First-principles data

| Compound | Space group | Theory | Mean atomic volume [Å3/atom] | experiment |
|---|---|---|---|---|
| ScRhCu<sub>2</sub> | No. 99 | r²SCAN | 14 | - |
| La<sub>2</sub>Co<sub>2</sub>S<sub>5</sub> | No. 115 | r²SCAN+rVV10 | 22 | - |
| Cd<sub>2</sub>AsSe<sub>4</sub>F | No. 1 | r²SCAN+rVV10 | 26 | - |
| ZrMn<sub>2</sub>Ru<sub>3</sub> | No. 164 | r²SCAN | 15 | - |
| Sc<sub>3</sub>Al<sub>5</sub>O<sub>12</sub> | No. 230 | r²SCAN | 10 | - |
| CeMnCl<sub>6</sub> | No. 13 | r²SCAN+U | 27 | - |
| TeSeO | P21 | r²SCAN+rVV10 | 24 | - |
| ErCoGe | No. 129 | r²SCAN | 18 | - |
| LiZn3Sb5 | P-43m | r²SCAN+D4 | 27 | - |
| CaCoTeO<sub>5</sub> | No. 15 | r²SCAN+U | 13 | - |
| MnGeSi2N5 | P-1 | r²SCAN | 11 | - |
| BaRe<sub>2</sub>O<sub>7</sub> | No. 15 | r²SCAN | 13 | - |
| ScIn<sub>3</sub>S<sub>6</sub> | No. 155 | r²SCAN+rVV10 | 22 | - |
| alpha-cristobalite SiO2 | P41212 | r²SCAN | 14 | volume = 14.36 Å³/atom (301 K, diffraction) |
| Nb<sub>2</sub>VO<sub>4</sub> | No. 12 | r²SCAN+U | 12 | - |
| Be<sub>3</sub>SiB<sub>2</sub> | No. 224 | r²SCAN | 9 | - |
| Mo<sub>3</sub>Mn<sub>2</sub>C | No. 4 | r²SCAN | 14 | - |
| Rb<sub>8</sub>PbGe<sub>3</sub>S<sub>12</sub> | No. 8 | r²SCAN+rVV10 | 31 | - |
| TiV2Si | P42/mmc | GGA-PBEsol | 13 | - |
| Bi2Sb2Se3 | R-3m | r²SCAN+D4 | 30 | - |
| YMgCl<sub>4</sub> | No. 164 | r²SCAN+rVV10 | 24 | - |
| Sr<sub>3</sub>RuO<sub>5</sub> | No. 54 | r²SCAN | 15 | - |
| CoNiAs | No. 38 | r²SCAN | 12 | - |
| Si3S7 | P1 | r²SCAN+rVV10 | 24 | - |